Computed values

Crystal  Symmetry  System  expt.  Method  Result
Li2MgSiO4  P2/c  -  Li2MgSiO4 (P21/c): volume 10.51 Å³/atom (diffraction)  r2SCAN  volume 8.1 Å³/atom
K₂LiWCl₆  Fm3̄m  -  -  r2SCAN+rVV10  formation energy -1.74 eV/atom
vacancy-ordered double perovskite Cs₂TeCl₆  Fm3̄m  -  -  the RPA on formation and cohesion (on PBEsol's orbitals)  formation energy by the RPA -1.47 eV per atom; cohesive energy by the RPA 2.55 eV per atom
vacancy-ordered double perovskite Cs2GeCl6  Fm-3m  -  formation enthalpy -1451 kJ/mol (single crystal, 298 K)  PBE  formation energy -1.46 eV/atom
Cr4B6O15  P21  -  -  r2SCAN+U  formation energy -2.53 eV/atom
MnCoIr2Si2  P21/m  -  -  r2SCAN  volume 13.5 Å³/atom
AgMnF₄  R3̄  -  -  PBE  largest atomic moment 3.12 μB; magnetisation 0.50 T; lead of parallel spins over the best other order 6 meV per magnetic atom
LiCaP  Pnma  -  -  r2SCAN  formation energy -1.20 eV/atom
Rh₂BiSb  P2₁/m  treated as non-magnetic  -  r2SCAN  shear modulus 48 GPa; Young's modulus 129 GPa
Li2SrSnS4  I-42m  -  band gap 3.1 eV (powder, optical absorption edge)  HSE06  calculated band gap 3.65 eV
FeBe₃  R3̄m  -  -  r2SCAN  largest atomic moment 1.98 μB; magnetisation 0.61 T; size of the spin polarisation at Fermi level 32 %; lead of parallel spins over the best other order 36.6 meV per magnetic atom
MnPdAs  P-62m  -  -  r2SCAN  bulk modulus 119 GPa
CsZn₂AlTe₄  Ama2  -  -  r2SCAN  volume 36.1 Å³/atom
ScGa2  Imma  -  -  PBE  shear modulus 46.4 GPa; Young's modulus 117 GPa
CsAu₂As  P4/nmm  -  -  HSE06  calculated band gap 0.87 eV
Mg(IO₃)₂  P3̄  -  -  HSE06+D3  net magnetic moment 0.00 μB/atom